DFT results

β-tin tungstate by r2SCANh -> calculated least direct gap 4.70 eV, calculated band gap with spin-orbit coupling 4.51 eV, density 6.10 g/cm³, energy above competing phases 30 meV/atom [lab value: band gap 2.6 eV (β, cubic), optical gap 2.91 eV (β, powder, microcubes)]
ZnGa4N5 (I-4), start: PBEsol by G₀W₀@PBEsol -> quasiparticle weight Z at the Fermi level by G0W0 from PBEsol 0.6, narrowing of the bands at the Fermi level by G0W0 from PBEsol 0.00 %, occupied bandwidth by G0W0 from PBEsol 6.87 eV
BiNaSe2 (R-3m, #166) by G0W0 with spin-orbit coupling -> calculated band gap 1.26 eV
wulfenite (lead molybdate) (I41/a, #88), temperature: 300 by PBEsol -> lattice thermal conductivity along c at 300 K by the Boltzmann equation in PBEsol 1.27 W/(m K) [lab value: thermal conductivity 1.5 W/(m K) (along c)]
NaSc2Se3 (P-3m1), spin-orbit: if heavy by r²SCAN -> phonon-limited resistivity at 300 K along the best direction 44.86 μΩ cm, ratio of the highest to the lowest resistivity by direction 12.39, phonon-limited resistivity at 77 K by Ziman's formula in r2SCAN, with any correction for spin-orbit coupling 9.88 μΩ cm, rise of the phonon-limited resistivity with temperature at 300 K in r2SCAN, with any correction for spin-orbit coupling 0.362 % per K, Drude lifetime of the electrons at 300 K in r2SCAN, with any correction for spin-orbit coupling 9.0 fs, plasma energy in r2SCAN, with any correction for spin-orbit coupling 2.90 eV
Ca2O (Fm-3m) by r²SCAN -> density 2.97 g/cm³, energy above competing phases 769 meV/atom, cohesive energy 3.71 eV/atom
YTlSiO4 (Pnma, #62) by r²SCAN -> energy of formation -2.85 eV per atom
AlNi2Li (I4/mmm, #139) by r²SCAN -> volume 11.1 Å³ per atom
Ca2LiSbO (P4/mmm, #123), (112)-oriented surface by r2SCAN+rVV10 -> surface energy 1.00 J/m²
TcReB4 (Pmmn, #59), (100)-oriented surface by r²SCAN -> surface energy 3.75 J/m²
Ga4Zn2O7F (R3m, #160) by r²SCAN -> energy of formation -1.90 eV per atom
AlCd2CuTe4 (I-4, #82) by r2SCAN, static, by perturbation theory -> powder-averaged static d 48.29 pm/V, largest static d for like polarisations 65.98 pm/V
LaCuO3 (C2/m) by r2SCAN+U -> volume 14.2 Å³ per atom [lab value: LaCuO3 (P4/mmm): volume 11.59 Å³/atom (diffraction)]
FeSbO2F2 (C2/c, #15), (11-1)-oriented surface by r2SCAN+U -> ionization potential 6.38 eV
PbAs2Po4 (C2/m), (20-1) surface by r2SCAN+rVV10 -> surface energy 0.31 J/m²
Ag2Hg2GeO4 (I222) by HSEsol -> calculated least direct gap 1.08 eV, density 9.25 g/cm³, energy above competing phases 61 meV/atom